| crystal | space group | functional | minimum direct band gap (QSGW) [eV] | observed |
|---|---|---|---|---|
| orthorhombic PdS₂ | - | QSGW | 1.89 | - |
| weberite Sr₂Sb₂O₇ | - | QSGW | 5.62 | - |
| PbCaSr | No. 62 | QSGW | 0.73 | - |
| ordered Mg₀.₂₅Zn₀.₇₅Te | No. 121 | QSGW | 3.18 | Mg0.25Zn0.75Te (alloy, F-43m): band gap = 2.4 eV (UV-vis-NIR transmittance) |
| chalcopyrite SnMgAs₂ | No. 122 | QSGW | 1.69 | - |